Simulation summary

MS2 predicts that Sc4PdAg3 (P4/mmm, tetragonal) has a mean density of states in a window of roughly ±0.2 eV centred on E_F of 0.729 states/eV per atom.
Experimentally, Zn0.40Cd0.60Te (alloy, F-43m) has a band gap of 1.84 eV (film, 4.5 K, exciton photoluminescence plus binding energy). LDA gives Cd3Zn2Te5 (Imm2, orthorhombic) a calculated band gap E_g of 0.84 eV.
revTPSS gives PtAg (P6_3/mmc, hexagonal) a cell volume per atom of 15.6 Å^3/atom.
MACE-MPA-0 (machine-learned potential) predicts that Sc2Si2Se7 (C2/m, monoclinic) has an enthalpy of formation of -0.80 eV/atom.
r²SCAN+D3(BJ) predicts that Ti2Sn3S7Se3 (P3m1) has a cell volume per atom of 22.4 Å^3/atom.
HSE06 gives MgCdZnTe3 (P2, monoclinic) a lattice parameter a of 4.385 angstrom, a lattice parameter b of 10.21 angstrom, a c-axis length of 4.396 angstrom, a density of 5.569 g cm⁻³, an average nearest-neighbour interatomic distance of 2.766 angstrom and an avg. distance from Cd to its 4 NNs of 2.861 angstrom.
MACE-MPA-0 (machine-learned potential) gives Mo2WH3 (Cmcm, orthorhombic) a G_VRH of 117.5 GPa, a Hill-averaged Young's modulus of 312.8 GPa, a maximum phonon frequency at Γ (simulation cell) of 1109 cm-1, a mixing energy relative to WH and MoH in the P63/mmc structure of 9.316 meV/atom, a ν_VRH of 0.332 and a longitudinal sound speed in the polycrystalline material of 6.256 km/s.
HSE06 gives BSi2As (I-42d, tetragonal) (at a pressure of 3 GPa) a volume change of -2.430 %.
PBEsol predicts that NiAg3 (I4/mmm, tetragonal) has a basal-plane resistivity due to electron-phonon scattering at 300 K of 3.124 μΩ-cm, a phonon-limited resistivity along the c axis at 300 K of 2.604 μΩ-cm, a λ_ep of 0.086 and a conduction-electron mean free path at 300 K of 36.33 nm.
MACE-MPA-0 (machine-learned potential) gives Nb3HfCN3 (P4mm, tetragonal) a cell volume per atom of 11.3 Å^3/atom.
PBEsol gives IrCu7 (P4/mmm, tetragonal) an enthalpy of formation of 0.07 eV/atom.
PBEsol predicts that Na4BrCl3 (Amm2, orthorhombic) has a density of 1.802 g cm⁻³, an average nearest-neighbour interatomic distance of 2.687 angstrom, a lattice parameter a of 4.553 angstrom, a lattice parameter b of 10.49 angstrom, a c-axis length of 10.74 angstrom and a ⟨d_NN⟩ (Na site, 4-fold coordination) of 2.716 angstrom.
evGW0@r²SCAN gives GaPbIO6 (P312) (+1% biaxial strain in the (0001) plane, other dimensions held) a calculated min. direct gap of 4.582 eV.
EAM (force field) gives CoCuPd8 (Cmmm, orthorhombic) a lowest q = 0 optical phonon frequency ν_opt (minus sign if imaginary) of 83.58 cm-1.
PET-OMat-S+D3(BJ) (machine-learned potential) gives CaFeOTe (P2_1/m, monoclinic) a G_VRH of 42.70 GPa, a Hill-averaged Young's modulus of 102.1 GPa, a maximum phonon frequency at Γ (simulation cell) of 515.8 cm-1, a ν_VRH of 0.195, a longitudinal sound speed in the polycrystalline material of 4.811 km/s and a transverse elastic wave velocity in the polycrystal of 2.960 km/s.
PBEsol gives thallium(I) orthovanadate (Tl3VO4) (Imm2, orthorhombic) (uniaxial strain ∥ [100]: +0.75%) a lowest q = 0 optical phonon frequency ν_opt (minus sign if imaginary) of 21.57 cm-1, an average ε_∞ of 5.822 and a long-wavelength index of refraction (isotropic average) of 2.413.
N12 predicts that potassium oxide (K2O) (P4_2/mnm, tetragonal) has a lowest q = 0 optical phonon frequency ν_opt (minus sign if imaginary) of 16.13 cm-1.
HSE06 predicts that ZnMgPtSb (F-43m, cubic) (at the lattice parameters of LiMgPtSb) has a calculated band gap E_g of 0.00 eV.
PBEsol gives Pb2Cd2S3Te (Cm, monoclinic) (+1.6% [010] uniaxial strain, lateral dimensions fixed) (remark: doubtful: this method may have relaxed the cell to another structure than the given one) a calculated band gap E_g of 0.52 eV.
PBEsol gives LaCu2Zn2B (P4/mmm, tetragonal) a ν_VRH of 0.324, a longitudinal sound speed in the polycrystalline material of 4.741 km/s, a transverse elastic wave velocity in the polycrystal of 2.417 km/s and a Debye temperature (elastic) of 324.5 K.
SCAN predicts that TlPd5As (P4/mmm, tetragonal) has a mean density of states in a window of roughly ±0.2 eV centred on E_F of 0.146 states/eV per atom.
rVV10 predicts that LiTcCl6 (C2/m, monoclinic) has a bulk elastic modulus of 22 GPa.
LDA gives chalcopyrite cadmium germanium arsenide a maximum phonon frequency at Γ (simulation cell) of 263.6 cm-1.
PBEsol gives LaRu2Si2N (I4/mmm, tetragonal) (uniaxial strain ∥ [110]: +3%) (remark: without LO-TO splitting) a highest optical phonon frequency at Γ of 992 cm-1.
BEEF-vdW predicts that Cs2Pb2I5Br (Amm2, orthorhombic) has a direction-averaged hole mass m_h (harmonic mean) of 0.278 m_e.
PBEsol predicts that GaAl2Sb3 (Immm, orthorhombic) has a mean density of states in a window of roughly ±0.2 eV centred on E_F of 0.356 states/eV per atom.
AM05 gives MnZn2CoSe4 (P-42m, tetragonal) (uniaxial strain ∥ [001]: +1.5%) a magnetic moment per atom of 0.94 μB/atom.
v2-sregTM gives Ta8MnMo (P-1, triclinic) a mean density of states in a window of roughly ±0.4 eV centred on E_F of 0.898 states/eV per atom.
PET-OMat-S (machine-learned potential) predicts that ZrNiCu4 (F-43m, cubic) has a lowest q = 0 optical phonon frequency ν_opt (minus sign if imaginary) of 84.13 cm-1.
HSE06 predicts that La2AgZn3 (Cm, monoclinic) has a mean density of states in a window of roughly ±0.2 eV centred on E_F of 0.737 states/eV per atom.
When BaZrO3 (Pm-3m) is measured, the highest zone-centre phonon is 516 cm⁻¹ (cubic perovskite, single crystal, infrared reflectivity with Kramers-Kronig analysis). LDA gives cubic barium zirconate (remark: without LO-TO splitting) a highest optical phonon frequency at Γ of 532 cm-1.
HSE06 gives kotulskite (PdTe) (P63/mmc) (+1% biaxial strain in the (0001) plane) a lowest q = 0 optical phonon frequency ν_opt (minus sign if imaginary) of 69.21 cm-1.